First-principles data

Compound & Space group & Case & measured & Method & Result \\
\hline
Y₂FeRh₃ & P6₃/mmc & - & - & r2SCAN meta-GGA & elastic shear modulus 45 GPa; elastic modulus (E) 121 GPa \\
MnFeAl₂ & P4/mmm & - & - & r2SCAN meta-GGA & bulk modulus K 120 GPa \\
Li₂MnWO₆ & R3 & - & - & the RPA on the volume (on r2SCAN's orbitals) & V_RPA 9.46 Å³/atom \\
Ti₅Ge₃ & P6₃/mcm & - & formation enthalpy = -558 kJ/mol (give or take 0.052, by the third law with an estimated entropy, at 298 K, by Knudsen effusion mass spectrometry) & r2SCAN meta-GGA & enthalpy of formation -0.8 eV/atom \\
Li₂AgP & P6₃/mmc & - & - & r2SCAN meta-GGA & enthalpy of formation -0.5 eV/atom \\
YPt₂B & P6₂22 & temperature: 1600 & - & PET-MAD, by classical dynamics & average coefficient of linear thermal expansion between 300 K and 1600 K from MD simulations using a universal machine-learning potential 10.7 ppm/K \\
Li2InAlTe4 & I-4 & - & - & r2SCAN+rVV10 & bulk modulus K 30 GPa \\
AgVCl5 & P-1 & - & - & r2SCAN meta-GGA & maximum atomic magnetic moment μ_max 0.97 Bohr magnetons; net magnetization 0.07 T; FM stabilisation energy against the most favourable competing order 2 meV per magnetic atom \\